AlGa<sub>5</sub>P<sub>4</sub>Sb<sub>2</sub> (No. 25); PBEsol; formation energy: -0.28 eV/atom
SnCo<sub>4</sub>Sc<sub>5</sub> (No. 123); PBEsol; bulk modulus: 111 GPa
hexagonal GeO<sub>2</sub>; HSE06; volume: 14.0 Å³/atom; vs observed: volume = 13.53 Å³/atom (diffraction)
V<sub>6</sub>CO<sub>2</sub> (No. 162); HISS; calculated band gap: 0.00 eV
AlZrGe (No. 63); r2SCAN; density of states within about 0.2 eV of the Fermi level: 0.436 states/eV per atom
Ta<sub>2</sub>NaKO<sub>6</sub> (No. 38), pressure: 2.5 GPa; HSE06@PBE; calculated smallest direct gap: 4.230 eV
Pd6CoSi7 (P4/mmm); r2SCAN; density of states within about 0.4 eV of the Fermi level: 0.388 states/eV per atom
Rh<sub>2</sub>MnSeO<sub>8</sub> (No. 10); OFR2 (remark: doubtful: it includes the strain energy of another functional's geometry); formation energy: -1.04 eV/atom